Calculated properties

crystal; space group; case; theory; remark; result; measured
monoclinic GaAlO3; C2/m; neutral Al-on-Ga antisite, 30-atom cell; r2SCAN+D3(BJ); -; "calculated largest energy gap near the Fermi level 4.364 eV; calculated HOMO-LUMO gap 4.364 eV"; GaAlO3 (alloy, R-3c): band gap = 6.45 eV (film, XPS energy-loss onset)
orthorhombic ZnMgF₄; Cmmm, #65; Al dopant on a Zn site (Al_Zn), under -2% of biaxial strain in the (001) plane ({001} on the underlying tetragonal axes), 1 in 4; AM05+U; -; "calculated largest energy gap near the Fermi level 5.287 eV; calculated HOMO-LUMO gap 0.000 eV"; -
chalcopyrite ZnSiAs2; I-42d; -; PW91; -; "calculated largest energy gap near the Fermi level 1.109 eV; calculated HOMO-LUMO gap 1.109 eV"; band gap = 1.7 eV
beta-GaS; P63/mmc; Hg substituting for Ga, 25% Hg; PBE0; doubtful: the moment doesn't fit the electron count, so bands are partly filled on this k-mesh; "calculated largest energy gap near the Fermi level 0.987 eV; calculated HOMO-LUMO gap 0.000 eV; total spin magnetic moment of the cell 0.870 μ_B; largest atomic spin magnetic moment 0.471 μ_B"; undoped GaS (P63/mmc): band gap = 2.5 eV
rhombohedral Ge₃Si₃N₈; R3, #146; neutral Si vacancy (V_Si), 28-atom cell; SCAN; -; "calculated largest energy gap near the Fermi level 1.687 eV; calculated HOMO-LUMO gap 0.589 eV"; -
rhombohedral nickel(II) oxide (NiO); R3̄m, #166; -; DFT (PBEsol); -; "calculated largest energy gap near the Fermi level 0.758 eV; calculated HOMO-LUMO gap 0.758 eV"; band gap = 3.5 eV (4 K, optical reflectivity)
rhombohedral GaInSSe; R3m, #160; neutral S vacancy (V_S), 28-atom cell; HSE06@PBE; -; "calculated largest energy gap near the Fermi level 1.011 eV; calculated HOMO-LUMO gap 1.011 eV"; -
trigonal Al₄TeSeS₂; P3m1, #156; Zn dopant on an Al site (Zn_Al) (site 3 of 4), 1 in 16; r2SCAN+rVV10; doubtful: the moment doesn't fit the electron count, so bands are partly filled on this k-mesh; "calculated largest energy gap near the Fermi level 0.348 eV; calculated HOMO-LUMO gap 0.000 eV"; -
rhombohedral FeBi₂LaO₆; R3, #146; -; B3LYP; -; "calculated largest energy gap near the Fermi level 3.401 eV; calculated HOMO-LUMO gap 3.401 eV; largest atomic spin magnetic moment 3.934 μ_B"; -
Cd3S2Se; P3m1; -; HSE06@PBE; -; "calculated largest energy gap near the Fermi level 1.591 eV; calculated HOMO-LUMO gap 1.591 eV"; -
orthorhombic potassium stannate (K₂SnO₃); Pnma, #62; -; DFT (PBEsol); -; "calculated largest energy gap near the Fermi level 2.257 eV; calculated HOMO-LUMO gap 2.257 eV"; -
tetragonal silicon dioxide (SiO₂); I4̄, #82; -; HSE06@PBE; -; "calculated largest energy gap near the Fermi level 7.562 eV; calculated HOMO-LUMO gap 7.562 eV"; SiO2 (hexagonal, P3121): band gap = 8.9 eV (direct)
willemite-II silicon nitride; I4̄3d, #220; -; DFT (PBEsol); -; "calculated largest energy gap near the Fermi level 3.957 eV; calculated HOMO-LUMO gap 3.957 eV"; Si3N4 (amorphous): band gap = 5.0 eV (approximate value)
LiBaP; P31m; Se substituting for P (next to 3 Ba and 6 Li), 1 in 9; DFT-LDA; -; "calculated largest energy gap near the Fermi level 0.589 eV; calculated HOMO-LUMO gap 0.000 eV"; -
RbNaH2O2; Pm; F substituting for O (5-fold site), under +1% of biaxial strain in the (001) plane (on the ordered crystal's own axes), 12.5% F; DFT (PBEsol); -; "calculated largest energy gap near the Fermi level 1.800 eV; calculated HOMO-LUMO gap 0.000 eV"; -
SnGeSe2; Pmc21; -; optB88-vdW; -; "calculated largest energy gap near the Fermi level 0.778 eV; calculated HOMO-LUMO gap 0.778 eV"; -
trigonal SnPb₂Br₂I₄; P3m1, #156; S dopant on a Br site (S_Br) (next to 3 Pb), 1 in 8; PBE+D3(BJ); -; "calculated largest energy gap near the Fermi level 1.967 eV; calculated HOMO-LUMO gap 0.000 eV"; -
tetragonal Ge₂Si; I4̄m2, #119; -; mBJ; -; "calculated largest energy gap near the Fermi level 1.118 eV; calculated HOMO-LUMO gap 1.118 eV"; -
trigonal Al₂GaN₃; P3m1, #156; neutral N vacancy (V_N) (next to 1 Al and 3 Ga), 24-atom cell; DFT (r2SCAN); -; "calculated largest energy gap near the Fermi level 1.955 eV; calculated HOMO-LUMO gap 0.000 eV"; Al2GaN3 (alloy, P63mc): band gap = 4.87 eV (film, optical transmittance and reflectance)
rhombohedral F12 O1 Rb2 Zr3; R-3m, rhombohedral; potassium incorporated on the rubidium sublattice (site 3 of 3), site fraction 1/4; DFT (PBEsol); -; "calculated largest energy gap near the Fermi level 5.708 eV; calculated HOMO-LUMO gap 5.708 eV"; -
hexagonal cadmium sulphide; -; neutral S vacancy (V_S), 36-atom cell; DFT (PBEsol); -; "calculated largest energy gap near the Fermi level 1.658 eV; calculated HOMO-LUMO gap 1.658 eV"; undoped CdS (P63mc): band gap = 2.4 eV (295 K)
monoclinic In₄S₅Se; C2, #5; neutral S antisite on the Se site (S_Se), 40-atom cell; DFT (r2SCAN); -; "calculated largest energy gap near the Fermi level 0.757 eV; calculated HOMO-LUMO gap 0.757 eV"; -
monoclinic Zn₃Mg₂S₄Se; Cm, #8; -; DFT (PBE); -; "calculated largest energy gap near the Fermi level 1.782 eV; calculated HOMO-LUMO gap 1.782 eV"; -
InGa2AlP4; P-4m2; neutral Ga-on-In antisite, 32-atom cell; DFT-LDA; -; "calculated largest energy gap near the Fermi level 1.323 eV; calculated HOMO-LUMO gap 1.323 eV"; -